First-principles data

HSE06 run on hexagonal ZrSc2O (P63/mmc) finished: calculated energy band gap = 0.00 eV
rSCAN run on gamma'-molybdenum monocarbide finished: DOS within ~0.4 eV of E_F = 0.376 states/eV per atom
PBEsol run on monoclinic NbTaY2O8 (P2/c), 2:2 superlattice (remark: doubtful: the cell's symmetry or starting geometry may have kept it from a lower structure) finished: ΔH_f = -3.32 eV/atom
PBEsol run on monoclinic CrTiLiNaSe4 (P2), 2:2 superlattice (remark: doubtful: it includes the strain energy of another functional's geometry) finished: ΔH_f = -1.03 eV/atom
r²SCAN run on tetragonal yttrium nickel borocarbide (I4/mmm) finished: ρ = 6.183 g cm⁻³, average nearest-neighbor distance = 1.854 Å, lattice parameter a = 3.518 Å, unit cell dimension c = 10.41 Å, mean nearest-neighbour (NN) distance of nickel for a coordination number of 4 = 2.080 Å; vs observed: a = 3.526 Å (diffraction)
r²SCAN run on monoclinic Cu4PbCaO6 (P21/m), 2:2 superlattice finished: mean nearest-neighbour (NN) distance of calcium for a coordination number of 6 = 2.420 Å, mean nearest-neighbour (NN) distance of lead for a coordination number of 6 = 2.544 Å
BLYP run on rhombohedral BiInTe2 (R-3m) finished: shear modulus (VRH average) = 14.46 GPa, polycrystalline Young's modulus (Hill) = 35.23 GPa, elastic constant C11 = 47.93 GPa, elastic constant C12 = 10.85 GPa, elastic constant C13 = 12.12 GPa, elastic constant C33 = 27.31 GPa
optB88-vdW run on rhombohedral VNbSe4 (R3m), 1:1 superlattice (remark: doubtful: it includes the strain energy of another functional's geometry) finished: ΔH_f = -0.79 eV/atom
r²SCAN run on orthorhombic Co4DyLaB2C2 (Amm2), 1:1 superlattice (remark: not the ground state) finished: volume per atom = 12.1 Å^3/atom
PBEsol run on trigonal BiZn2CdSb (P-3m1), 2:2 superlattice finished: volume per atom = 24.3 Å^3/atom
HSE06 run on monoclinic yttrium selenide fluoride (C2/m) finished: ΔH_f = -3.08 eV/atom
r²SCAN run on orthorhombic ordered Ag2In0.5Ga0.5 (Amm2), 1:1 superlattice finished: ΔH_f = -0.01 eV/atom
r²SCAN run on orthorhombic GaAlS2Te (Pmm2), 2:2 superlattice (remark: doubtful) finished: electron effective mass m* = 0.52 m_e
SCAN run on orthorhombic PbLi2PH (Cmcm) finished: DOS within ~0.4 eV of E_F = 0.107 states/eV per atom
HSE06 run on orthorhombic AuAgCuPt2Ba (Cccm), 1:1 superlattice finished: volume per atom = 20.2 Å^3/atom
MS-B86bl run on CrB-type nickel monoboride finished: ΔH_f = -0.25 eV/atom; vs observed: formation enthalpy = -46 kJ/mol (quoted from thermochemical reference data)
PBEsol+DMFT run on monoclinic RuOsN4 (P2/m), 1:1 superlattice finished: maximum dynamically screened moment of a d shell in the paramagnetic state = 0.085 Bohr magnetons, instantaneous d-shell moment (maximum over sites) = 1.421 Bohr magnetons, QP mass enhancement = 1.050
PBEsol run on Ti2WAl2Ga (C2/m) finished: DOS within ~0.4 eV of E_F = 0.704 states/eV per atom, shear modulus (VRH average) = 95.49 GPa, polycrystalline Young's modulus (Hill) = 235.6 GPa, Γ-point frequency of the computational cell's topmost phonon branch = 521.5 cm^-1, polycrystalline Poisson's ratio ν (Hill average) = 0.234, v_L (polycrystal) = 6.240 km/s
HSE06 run on Cu2AuGaSe4 (I-42m) finished: DOS within ~0.4 eV of E_F = 0.467 states/eV per atom
WC run on HfZr3Ti3In (P3m1), 2 + 2 superlattice finished: DOS within ~0.4 eV of E_F = 1.180 states/eV per atom
BEEF-vdW run on CoGaGe (Pnma) finished: volume per atom = 15.3 Å^3/atom
r²SCAN run on GdYAl4 (F-43m), 1 + 1 superlattice finished: magnetic moment per atom = 1.30 μ_B/atom
WC run on WV4 (I4/m) finished: DOS within ~0.4 eV of E_F = 1.385 states/eV per atom
TM run on tetragonal GaAlCr5Mo (P-4m2), 2:2 superlattice finished: volume per atom = 12.3 Å^3/atom